DFT results

compound, symmetry, functional, computed Eg [eV], experiment
Ca2Si, Fm-3m, DD-RSH-CAM, 1.10, Ca2Si (Pnma): band gap = 0.9 eV (298 K)
MgZn3S4, P-43m, r2SCANh, 3.60, "Zn0.75Mg0.25S (alloy, P63mc): band gap = 3.95 eV (film, 300 K, optical transmission)"